Computed values

compound & space group & system & functional & remark & result & expt. \\
\hline
(100)-oriented tetragonal Ba4SbTe2Cl surface & I4/mmm & 13.7 Å film & r2SCAN & - & E_vac − E_CBM 2.35 eV & - \\
trigonal HfZr3S4Se4 & P3 & point defect P_{S} (next to 1 Hf and 2 Zr), 1 in 12 & rMS-RPBEl & doubtful: it includes the strain energy of another functional's geometry & substitutional energy 2.44 eV & - \\
(11-20)-oriented rhombohedral Cd4ZnO5 surface & R3m & 5.2 Å film & PBEsol & - & theoretical energy gap 0.89 eV & Cd0.8Zn0.2O (alloy, Fm-3m): optical gap 2.52 eV (film, Optical gap) \\
(010)-oriented orthorhombic Ag2Au2AsF surface & Fdd2 & 7.1 Å film & SCAN & - & E_vac − E_CBM 5.33 eV & - \\